Q: What does GGA-PBEsol give for TiMnPtAl (F-43m, cubic)?
A: The enthalpy of formation is -0.7 eV/atom.

Q: What does HSE give for Pb4SSeTe2 (Imma, orthorhombic) (+3% shear strain between [010] and [001])?
A: The computed minimum direct band gap is 0.854 eV.

Q: What does GGA-PBEsol give for V5Ge (P-62m) (remark: without LO-TO splitting)?
A: The highest Γ-point phonon frequency is 318 cm^-1.

Q: What does HSE12s+SOC give for Lu3O (P63/mcm, hexagonal)?
A: The computed electronic band gap is 0.0 eV.

Task: estimate the r2SCAN+rVV10 result for C10H4N2S2 (P21/c, monoclinic).
Answer: electron effective mass m* 2.38 mₑ

Q: What does rev-vdW-DF2 give for Y2In2SeS5 (Cm, monoclinic)?
A: The mean atomic volume is 26 Å^3/atom.

Q: What does DD-r2SCANH give for C27H22N2O (P-1) (at 1 GPa)?
A: The computed minimum direct band gap is 3.506 eV.

Q: What does PET-OMAD-S (machine-learned potential) give for MgPb2Sn2Te5 (R3m)?
A: The lowest optical-branch frequency at the BZ center (negative for an imaginary mode) is 33.92 cm^-1.

Q: What does r2SCAN+D3(BJ) give for ordered GaTe0.5Se0.5 (P-6m2, hexagonal)?
A: The electron effective mass m* is 0.13 mₑ.

Q: What does r²SCAN give for LaInSe2 (R3m, rhombohedral)?
A: The ρ is 5.294 g/cc, the mean NN distance is 3.064 Å, the unit-cell parameter a is 4.390 Å, the c lattice constant is 23.21 Å and the ⟨d⟩ from the La site to its 6 NNs is 3.024 Å.

When unstrained CdF2 (Fm-3m) is measured, the volume is 13.03 Å³/atom (diffraction).
Task: estimate the HSE result for CdF2 (Pnma) (+2% biaxial strain in the (010) plane).
Answer: mean atomic volume 13 Å^3/atom

Q: What does r²SCAN give for ScAg4Sn (F-43m, cubic)?
A: The ρ is 8.403 g/cc, the mean NN distance is 2.901 Å, the unit-cell parameter a is 7.777 Å and the ⟨d⟩ from the Ag site to its 6 NNs is 2.750 Å.

Q: What does GW (G₀W₀@r2SCAN) give for SiSn (F-43m) (+1.5% biaxial strain in the (111) plane)?
A: The computed minimum direct band gap is 1.047 eV.

Task: estimate the SevenNet-0 (machine-learned potential) result for Nb2ReS4Se2 (P3m1, trigonal) (remark: doubtful: it includes the strain energy of another functional's geometry).
Answer: enthalpy of formation -0.7 eV/atom

Q: What does rVV10 give for NbZrSe2Te2 (C2/m, monoclinic)?
A: The mean atomic volume is 27 Å^3/atom.

Q: What does GGA-PBEsol give for NaFeF3 (Cmcm, orthorhombic) (-1% uniaxial strain along [010])?
A: The net magnetization is 0.8 Bohr magnetons per atom.

Q: What does HISS give for Co5Ni3Cu2 (Amm2)?
A: The N(E) within ~0.2 eV of EF is 0.265 states/eV per atom, the spin polarization ratio near the Fermi energy is -29.69 % and the largest atomic spin magnetic moment is 2.217 μB.

Task: estimate the r²SCAN result for KVCl6 (F-43m, cubic) (-1% uniaxial strain along [111]) (remark: doubtful).
Answer: direction-averaged hole mass mh (harmonic mean) 1.593 mₑ

Task: estimate the r²SCAN result for Sr3V2O8 (R-3m, rhombohedral) (-0.75% uniaxial strain along [1-100]).
Answer: ΔE vs. the undeformed cell 0.308 meV atom⁻¹ and axial stress under uniaxial loading (tensile positive) -0.731 GPa

Q: What does LDA give for HfIr5Sn4 (P4/mmm, tetragonal) (remark: doubtful)?
A: The N(E) within ~0.2 eV of EF is 0.649 states/eV per atom.

Task: estimate the MACE-MPA-0 (machine-learned potential) result for Ru4Ni2Pd3 (Immm, orthorhombic).
Answer: mean atomic volume 14 Å^3/atom

Task: estimate the HSE03 result for HfPdSi (Pnma, orthorhombic) (+3% biaxial strain in the (001) plane, other dimensions held).
Answer: computed electronic band gap 0.0 eV

Q: What does LDA give for Au2ZnSnS4 (I-42m, tetragonal)?
A: The mean atomic volume is 22 Å^3/atom.

Task: estimate the r²SCAN result for Sr2Ir2GeSi (P4mm, tetragonal).
Answer: N(E) within ~0.2 eV of EF 0.486 states/eV per atom

Q: What does r²SCAN give for Ga7AlN4P4 (P3m1, trigonal)?
A: The mean atomic volume is 16 Å^3/atom.

Task: estimate the r²SCAN result for SrHfO3 (Cmcm, orthorhombic) (+2% uniaxial strain along [100]).
Answer: mean atomic volume 21 Å^3/atom

Q: What does GGA-PBEsol give for Mn4RhPdNi2 (Cmmm, orthorhombic) (at 10 GPa)?
A: The N(E) within ~0.2 eV of EF is 1.353 states/eV per atom, the spin polarization ratio near the Fermi energy is 27.59 % and the largest atomic spin magnetic moment is 1.353 μB.

Q: What does PET-OMat-S (machine-learned potential) give for TiNb2Pb (P42/mmc) (remark: without LO-TO splitting)?
A: The highest Γ-point phonon frequency is 273 cm^-1.

Task: estimate the r2SCAN+rVV10 result for 2H-MoTe2 (P63/mmc) (+3% shear strain between [11-20] and [0001]).
Answer: mean NN distance 2.718 Å, shortest Mo–neighbor distance in the first coordination shell 2.718 Å and maximum first-shell Mo–neighbour separation r_max 2.723 Å

Q: What does optB88-vdW give for AuIF6 (Immm, orthorhombic) (remark: doubtful)?
A: The electron effective mass m* is 0.63 mₑ.

Q: What does BEEF-vdW give for KBe4As3 (P4/mmm, tetragonal)?
A: The electron effective mass m* is 0.42 mₑ.

Task: estimate the rVV10 result for Ga3BN2Sb2 (Pm, monoclinic).
Answer: mean atomic volume 18 Å^3/atom